Simulation summary

HSE06 run on tetragonal CaAl₂Te₄ (space group P4/nbm), (001)-plane biaxial strain: +1% finished: theoretical smallest direct gap = 2.009 eV
EV93 run on BaSrPF (space group P4/nmm) finished: electron effective mass = 0.74 m_e
r²SCAN+D4+SOC run on CsAuSe3 (space group C2/c) finished: volume = 32 Å³/atom [experimental value: volume = 31.67 Å³/atom (diffraction)]
HSEsol+SOC run on TaNbPt2Pd8 (space group C2/m), +4.5% uniaxial strain along [100], other dimensions held finished: density of states within about 0.4 eV of the Fermi level = 0.424 states/eV per atom
PBEsol run on NiAu5Pd2 (space group C222) finished: density of states within about 0.4 eV of the Fermi level = 0.863 states/eV per atom, shear modulus (Hill average) = 45.10 GPa, Young's modulus (Hill average) = 125.2 GPa, highest zone-centre vibration of the computed cell = 202.6 cm⁻¹, energy of mixing from Ni3Pd and Au3Pd in the I4/mmm structure = 46.33 meV/atom, Poisson's ratio (Hill average) = 0.389
LDA run on orthorhombic Mg₃HfTi₂Ir₃Al₃ (space group Imm2) (remark: doubtful) finished: hole mass (harmonic mean over directions) = 0.750 m_e
HSE06 run on Cd4HgTe5 (space group R3m) finished: theoretical smallest direct gap = 0.984 eV, hole mass (harmonic mean over directions) = 0.187 m_e [experimental value: Cd4HgTe5 (alloy, F-43m): band gap = 1.05 eV (300 K, optical transmission)]
r2SCAN run on tetragonal AgGa₃As₂Se₂ (space group P4̄m2), (110)-plane biaxial strain: -1.2% finished: theoretical smallest direct gap = 0.438 eV